{"compound": "NbCo6Ge4Si2", "space_group": "P-6m2", "method": "DFT (r2SCAN)", "E_f [eV per atom]": -0.24}
{"compound": "ruthenium diboride", "space_group": "Pmmn", "system": "-2.4% [100] uniaxial strain", "method": "DFT (PBEsol)", "maximum distance from B to its first-shell neighbors [Å]": 1.860, "mean lateral strain ε_lat [%]": 0.515}
{"compound": "TiIr2Al", "space_group": "P4/mmm", "method": "DFT (r2SCAN)", "elastic tensor component C13 [GPa]": 174.7, "elastic tensor component C33 [GPa]": 376.0, "elastic tensor component C44 [GPa]": 112.0, "ν_VRH": 0.291, "polycrystalline longitudinal sound velocity [km s⁻¹]": 5.523, "polycrystalline shear wave velocity [km s⁻¹]": 2.997}
{"compound": "GeSi5", "space_group": "I-4m2", "system": "-1% biaxial strain in the (110) plane", "method": "PET-MAD-S 1.6 (machine-learned potential)", "minimum optical phonon frequency ω_min at the Γ point (imaginary modes negative) [cm⁻¹]": 121.1}
{"compound": "NaLiTiCoO4", "space_group": "Cm", "system": "shear strain of +4.5% between the [001] and [010] directions", "method": "DFT (PBE)", "total energy per atom referenced to zero strain [meV atom⁻¹]": 2.506, "shear stress [GPa]": 2.295}
{"compound": "SrCaAu4As4", "space_group": "C2/m", "method": "DFT (PBEsol)", "V/N [Å³/atom]": 21.2}
{"compound": "RbGaCuAs2", "space_group": "P-4m2", "method": "rSCAN", "remark": "doubtful", "density of states within about 0.2 eV of the Fermi energy [states/eV per atom]": 0.195}
{"compound": "LiAuTa2O6", "space_group": "R3", "method": "HSE03", "computed electronic band gap [eV]": 2.74}
{"compound": "ScInGa2O6", "space_group": "P-3m1", "system": "+1% isotropic strain within the (0001) plane", "method": "DFT-LDA", "computed minimum direct band gap [eV]": 2.209}
{"compound": "ordered Sn0.2Si0.8", "space_group": "Cm", "system": "-0.5% isotropic strain within the (010) plane", "method": "DFT (PBE)", "maximum distance from Sn to its first-shell neighbors [Å]": 2.609, "lattice strain Δd/d0 of the (010) planes [%]": 0.253}
{"compound": "VHfS2Se2", "system": "sheet", "method": "DFT (PBE)", "average nearest-neighbor distance ⟨dNN⟩ [Å]": 2.487, "geometric thickness (center to center of the outermost atoms) [Å]": 3.317, "lattice parameter along the a axis [Å]": 3.511, "cell parameter along the b axis [Å]": 6.109, "average nearest-neighbor distance at the 6-coordinate Hf site [Å]": 2.611}
{"compound": "K3PS2Se2", "space_group": "Fmm2", "method": "PET-OMAD-S (machine-learned potential)", "remark": "without LO-TO splitting", "ω_max(Γ) [cm⁻¹]": 534}
{"compound": "La3Ge2N3O4", "space_group": "I-4m2", "method": "DFT (PBEsol)", "remark": "doubtful: the result may have an error that comes from the set-up or the analysis", "conduction-band effective mass [m_e]": 0.48}
{"compound": "2H-tungsten diselenide", "system": "+3.6% isotropic strain within the (0001) plane", "method": "PBE+D3(BJ)", "total energy per atom referenced to zero strain [meV atom⁻¹]": 34.44, "mean in-plane stress (negative in compression) [GPa]": 7.346}
{"compound": "Hf2ZrTiO8", "space_group": "P-4m2", "system": "pressure: 6 GPa", "method": "DFT (PBE)", "computed minimum direct band gap [eV]": 2.331}
{"compound": "Al4Te2SeS", "space_group": "P3m1", "method": "r2SCAN+D3(BJ)", "computed minimum direct band gap [eV]": 1.751}
{"compound": "BaFCl", "space_group": "P4/nmm", "system": "-0.5% isotropic strain within the (100) plane", "method": "AM05", "V/N [Å³/atom]": 23.3, "experimental value": "unstrained BaFCl (P4/nmm): volume 23.25 Å³/atom (diffraction)"}
{"compound": "ordered In0.75Ga0.25P", "space_group": "P-43m", "system": "+1.2% isotropic strain within the (111) plane", "method": "DFT (PBE)", "lattice parameter along the a axis [Å]": 5.879, "mass per unit volume [g/cm3]": 4.398, "average nearest-neighbor distance ⟨dNN⟩ [Å]": 2.486, "d_min(In–first shell) [Å]": 2.572, "maximum distance from In to its first-shell neighbors [Å]": 2.589, "lattice strain Δd/d0 of the (111) planes [%]": -0.617}
{"compound": "PbSi4C5", "space_group": "I-4", "method": "SevenNet-l3i5 (machine-learned potential)", "V/N [Å³/atom]": 11.7}
{"compound": "Zr3Te4", "space_group": "R-3m", "method": "DFT-LDA", "density of states within about 0.2 eV of the Fermi energy [states/eV per atom]": 0.762}
{"compound": "MnRu2Al", "space_group": "I4/mmm", "system": "lattice fixed to that of MnFe2Al", "method": "DFT (PBEsol)", "density of states within about 0.4 eV of the Fermi energy [states/eV per atom]": 0.316, "largest single-site spin moment (m_max) [μ_B]": 2.084}
{"compound": "ordered CdS0.75Se0.25", "space_group": "R3m", "system": "-1% isotropic strain within the (0001) plane", "method": "PBE+D3(BJ)", "conduction-band effective mass [m_e]": 0.10}
{"compound": "MnZnNi4O8", "space_group": "F-43m", "method": "DFT (r2SCAN)", "net magnetic moment μ [μB per atom]": 0.64}
{"compound": "InB7N8", "space_group": "Cmm2", "system": "pressure: 2 GPa", "method": "rev-vdW-DF2", "lattice parameter along the a axis [Å]": 5.326, "cell parameter along the b axis [Å]": 12.30, "lattice parameter c [Å]": 4.580, "mass per unit volume [g/cm3]": 3.350, "average nearest-neighbor distance ⟨dNN⟩ [Å]": 1.494, "d_min(B–first shell) [Å]": 1.371}
{"compound": "La2CrVO6", "space_group": "P4/mmm", "method": "DFT (PBE)", "E_f [eV per atom]": -2.77}
{"compound": "tin disulfide", "space_group": "Fd-3m", "system": "+1% [110] uniaxial strain", "method": "DFT (PBEsol)", "remark": "doubtful", "ε(0)": 13.7, "experimental value": "unstrained SnS2 (P-3m1): static permittivity 17.8 (in the basal plane, infrared reflectivity)"}
{"compound": "ordered WS0.5Se1.5", "space_group": "P-6m2", "method": "GFN1-xTB (tight binding)", "V/N [Å³/atom]": 18.3}
{"compound": "kesterite CZTSe", "space_group": "I-4", "system": "+3% isotropic strain within the (100) plane", "method": "DFT (PBEsol)", "lattice parameter c [Å]": 11.66, "mass per unit volume [g/cm3]": 5.619, "average nearest-neighbor distance ⟨dNN⟩ [Å]": 2.441, "d_min(Sn–first shell) [Å]": 2.604, "maximum distance from Sn to its first-shell neighbors [Å]": 2.604, "lattice strain Δd/d0 of the (100) planes [%]": -3.927, "experimental value": "unstrained Cu2ZnSnSe4 (tetragonal, I-4): density 5.62 g/cm³ (experimental); unstrained Cu2ZnSnSe4 (I-4): a = 5.694, c = 11.353 Å (300 K, powder XRD)"}
{"compound": "Ga3Ge", "space_group": "Pm-3m", "method": "PW91", "computed electronic band gap [eV]": 0.00}
{"compound": "cadmium pyrotantalate", "space_group": "Fd-3m", "method": "DFT (PBE)", "remark": "doubtful", "mh* (harmonic average over directions) [m_e]": 1.649}
{"compound": "LuPdIn", "space_group": "P-62m", "system": "+1% isotropic strain within the (0001) plane", "method": "DFT (r2SCAN)", "lattice parameter along the a axis [Å]": 7.703, "lattice parameter c [Å]": 3.670, "mass per unit volume [g/cm3]": 10.47, "average nearest-neighbor distance ⟨dNN⟩ [Å]": 2.847, "d_min(In–first shell) [Å]": 2.738, "maximum distance from In to its first-shell neighbors [Å]": 2.873, "experimental value": "unstrained LuPdIn (Fe2P type, P-62m): a = 7.629, c = 3.684 Å"}
{"compound": "ordered Sn0.2Si0.8C", "space_group": "P3m1", "system": "-3.6% equibiaxial strain in (0001), other strain components zero", "method": "GW (G0W0 from PBE)", "computed electronic band gap [eV]": 0.91}